First-principles data

- rhombohedral NaLuPoTe in R-3m, no. 166: DSH calculated lowest direct bandgap 3.076 eV
- rhombohedral ZnCd4S2Se3 in R3m, no. 160, ε_biax = +2% in the (0001) plane: DD-r²SCANH calculated lowest direct bandgap 1.962 eV
- In2Se5S in P1, +2% uniaxial strain along [001]: PET-OMAD-S+D3(BJ) (machine-learned potential) lowest zone-center optical phonon frequency (negative if imaginary) 36.26 cm-1
- cubic Rb2RuBr6 in Fm-3m, no. 225: r2SCAN DOS spin polarization near E_F -100 %, maximum atom-resolved spin moment 1.463 μB
- cubic Fe2CoPb in F-43m, no. 216: revTPSS electronic DOS in a window of about ±0.2 eV centered on the Fermi energy 0.804 states/eV per atom, ⟨v_F⟩ 3.113 10⁵ m/s, DOS spin polarization near E_F -43.44 %, maximum atom-resolved spin moment 2.735 μB
- orthorhombic InAl3P3As in Pmm2, no. 25: HSE06 calculated lowest direct bandgap 2.234 eV
- tetragonal Al2SbAs in P4/mmm, no. 123: OFR2 (remark: doubtful: the cell and its end members may not have kept one structure) mixing energy relative to AlAs and AlSb in the Fm-3m structure 65.00 meV/atom
- Nb3Fe in Fm-3m, on the lattice of Nb3Ru: PBEsol total magnetic moment per atom 0.00 μB per atom
- Ge3Se2S in P-1: r²SCAN+rVV10 E_f -0.27 eV atom⁻¹
- cubic Hf2MoFe in Fm-3m, no. 225: r2SCAN (remark: doubtful) ⟨v_F⟩ 3.475 10⁵ m/s
- cubic SrCaAgP in F-43m, no. 216: PBEsol mean atomic volume 24.1 Å^3/atom
- trigonal Mo2ZrS3Te3 in P3m1, no. 156: PBEsol+DMFT largest screened d-shell local moment in the paramagnetic phase 0.760 μB, maximum short-time (τ = 0) d-shell moment 2.017 μB, m*/m_band 1.337
- La4Lu2O9 in P3m1: r2SCAN (remark: doubtful) hole eff. mass (directional harmonic avg.) 6.181 mₑ
- orthorhombic KAl2F7 in Cmmm, no. 65: r²SCAN+D3(BJ)-ATM mean high-frequency relative permittivity 2.060, long-wavelength refractive index n_∞ averaged over polarisation directions 1.435
- ZrIr2Zn in P4/mmm, +1.5% biaxial strain in the (110) plane: WC electronic DOS in a window of about ±0.2 eV centered on the Fermi energy 0.237 states/eV per atom, ⟨v_F⟩ 5.623 10⁵ m/s
- CaTaN2 in R-3m: r²SCAN+D3(BJ) electronic DOS in a window of about ±0.2 eV centered on the Fermi energy 0.311 states/eV per atom, ⟨v_F⟩ 6.098 10⁵ m/s
- orthorhombic HgBe3STe3 in Amm2, no. 38: MACE-MPA-0 (machine-learned potential) mean atomic volume 23.7 Å^3/atom
- Ba3MgO4 in P63/mmc: r2SCAN (remark: doubtful: the cell and its end members may not have kept one structure) mixing energy relative to BaO and MgO in the P63/mmc structure 357.3 meV/atom
- tetragonal K2AlH5 in P4/mmm, no. 123: PBEsol static relative permittivity 6.9
- orthorhombic S in Cmme, no. 67, at 1 gigapascals: r²SCAN+D3(BJ) mean atomic volume 22.8 Å^3/atom; vs expt.: S (Fddd) at ambient pressure: volume = 25.32 Å³/atom (diffraction)
- Ti3Te in Pm-3m: OFR2 mean atomic volume 17.3 Å^3/atom
- orthorhombic LaPtSb in Cmcm, no. 63: HSE06 calculated VBM–CBM gap 0.00 eV
- tetragonal Hg3Cu in I4/mmm, no. 139: HSE06 (remark: doubtful) ⟨v_F⟩ 12.24 10⁵ m/s
- triclinic Na2TlBiI4Br2 in P1, no. 1: PBEsol lowest zone-center optical phonon frequency (negative if imaginary) 26.93 cm-1, mean high-frequency relative permittivity 4.921, long-wavelength refractive index n_∞ averaged over polarisation directions 2.218
- hexagonal Ta4AuC2As in P-6m2, no. 187: r2SCAN E_f -0.59 eV atom⁻¹
- Pb2ZnSSe2 in P3m1: PBEsol (remark: without LO-TO splitting) highest-frequency Γ mode without LO–TO splitting 290 cm-1
- trigonal Nb3TiC2Ge2 in P3m1, no. 156: PBEsol E_f -0.70 eV atom⁻¹
- tetragonal AgRh2Si in P4/mmm, no. 123: PBEsol bulk resistivity at room temperature 8.5 μΩ·cm
- orthorhombic TiNbSi4C6 in Pmm2, no. 25: PBEsol E_f -0.09 eV atom⁻¹
- tetragonal Ca2CuAuO4 in P4/mmm, no. 123: MACE-MPA-0 (machine-learned potential) lowest zone-center optical phonon frequency (negative if imaginary) -29.95 cm-1
- trigonal La2Zn3NiAl2 in P3m1, no. 156: PBEsol+DMFT largest screened d-shell local moment in the paramagnetic phase 0.085 μB, maximum short-time (τ = 0) d-shell moment 0.976 μB, m*/m_band 1.083
- Sb3Se2 in R-3m, on the lattice of Sb3Te2: r2SCAN (remark: doubtful: a control may not isolate what it is meant to, or may not be quite as described; without LO-TO splitting) highest-frequency Γ mode without LO–TO splitting 184 cm-1